DFT results

Formula, Symmetry, System, Method, Remark, Result, measured
MgCdZn2O4, Amm2, -0.75% uniaxial strain along [010], PBE, -, d_max from Cd to its first coordination shell 2.253 Å; average Poisson strain 0.214 %, -
cadmium(II) fluoride (CdF2), P4_2/mnm, -, r²SCAN+rVV10, doubtful: it includes the strain energy of another functional's geometry, ΔHf -2.45 eV per atom, "CdF2 (Fm-3m): formation enthalpy = -164.9 kcal/mol, or -2.384 eV/atom (298 K)"
β-cobalt aluminide, -, at 2.5 GPa, revTPSS, doubtful, mean Fermi velocity ⟨vF⟩ 2.979 10⁵ m/s, -
L12 TiNi3, Pm-3m, -, r²SCAN+rVV10, -, polycrystalline longitudinal sound velocity 6.665 km s⁻¹; polycrystalline shear wave velocity 3.656 km s⁻¹; Debye temperature from elastic wave velocities 540.2 K, -
TiVO4, I-4m2, started as Pmn21, HSE06, -, total magnetic moment per atom 0.17 μB/atom, -
RuCoIrSi6, Imm2, -, PET-OMat-S (machine-learned potential), -, ΔHf -0.43 eV per atom, -
GeSb2SeTe3, -, sheet, r2SCAN, doubtful, ionization potential 5.07 eV, -
V2RuCoSi2, R-3m, -1.5% biaxial strain in the (0001) plane, PBEsol, -, DOS within ~0.2 eV of EF 0.902 states/eV per atom; strain energy 3.866 meV atom⁻¹; ⟨σ∥⟩ (tension positive) -3.045 GPa, -
chromium dibromide (CrBr2), C2/m, at 6 GPa, LDA (VWN), not the ground state, maximum local spin moment 3.511 μB, -
AlBN2, R3m, -2% biaxial strain in the (0001) plane, TPSS, doubtful, hole eff. mass (directional harmonic avg.) 0.705 m₀, -
gamma-HMnO2, P2_1/c, -, r2SCAN, -, conduction-band effective mass 1.56 m₀, -
tungsten trisulphide (WS3), P-42_1m, -, PBE+D3(BJ), -, energy relative to the P4/nmm phase -115.3 meV atom⁻¹, -
GeSi2O6, C222, on the lattice of SnSi2O6, mBJ, -, calculated Eg 5.70 eV, -
Y2TaSbO8, Cm, -, MACE-MPA-0 (machine-learned potential), -, softest optical mode frequency at q = 0 (negative if unstable) 84.10 cm^-1, -
CoNi2Ge6, I4/mmm, +0.5% biaxial strain in the (001) plane, PBE, -, mean atomic volume 15.7 Å3/atom, -
GeSiO4, P2_1, -, PBE, -, ΔHf -2.19 eV per atom, -
C15 Au2Na, -, +0.75% uniaxial strain along [110], PBEsol, -, mean atomic volume 20.3 Å3/atom, unstrained Au2Na (Fd-3m): volume = 20.16 Å³/atom (diffraction)
Ge3Si, P-4m2, -, PBEsol, -, Debye temperature from elastic wave velocities 396.0 K, -
L12 CuNi3, -, at 8 GPa, LDA (VWN), -, mean Fermi velocity ⟨vF⟩ 2.467 10⁵ m/s; maximum local spin moment 0.409 μB, -
lithium hexafluorophosphate (LiPF6), R-3, +2% biaxial strain in the (0001) plane, PBEsol, -, mean atomic volume 10.9 Å3/atom, -
Hf2CN, R-3m, -, MS2, -, DOS within ~0.2 eV of EF 0.216 states/eV per atom; mean Fermi velocity ⟨vF⟩ 9.278 10⁵ m/s, -
6H-zinc sulphide, -, -, PBE+D3(BJ)+U, -, calculated lowest direct band-gap energy E_dir 2.360 eV, band gap = 3.84 eV (6H)
delta-titanium dihydride, Fm-3m, -, r2SCAN, -, DOS within ~0.2 eV of EF 0.553 states/eV per atom; mean Fermi velocity ⟨vF⟩ 1.975 10⁵ m/s, -
SnSi5C3Ge3, P3m1, -, GFN1-xTB (tight binding), -, softest optical mode frequency at q = 0 (negative if unstable) 42.37 cm^-1, -
lanthanum scandate (LaScO3), P3m1, -, r²SCAN+rVV10, -, ΔHf -3.71 eV per atom, -
Si3C, P-4m2, +3.6% biaxial strain in the (001) plane, SevenNet-0 (machine-learned potential), doubtful: it relaxed to a cell whose proportions differ from the given one's by over 8%, mean atomic volume 14.9 Å3/atom, -
bcc iron, Im-3m, -, PBE, -, Debye temperature from elastic wave velocities 475.9 K, "Debye temperature = 467 K (α, bulk)"
RuH3, R-3c, -, r2SCAN, -, total magnetic moment per atom 0.22 μB/atom, -
Pb2CdBr6, P3m1, -, rev-vdW-DF2, -, C33 19.50 GPa; C44 6.31 GPa; hole eff. mass (directional harmonic avg.) 1.048 m₀, -
Ba2AlSbO6, P4/mmm, -, PBE, -, mean atomic volume 13.4 Å3/atom, -
PdAg3Au2Sn2, Pm, "+1% biaxial strain in the (010) plane, other dimensions held", PBE, -, DOS within ~0.2 eV of EF 0.310 states/eV per atom; strain energy 2.179 meV atom⁻¹; ⟨σ∥⟩ (tension positive) 1.839 GPa, -
BiTiO3, Pm-3m, -, r2SCAN, -, a 3.943 Å; mass density 8.259 g/cm^3; mean NN distance 2.135 Å; shortest center-to-vertex distance in the Bi coordination polyhedron 2.788 Å; d_max from Bi to its first coordination shell 2.788 Å, -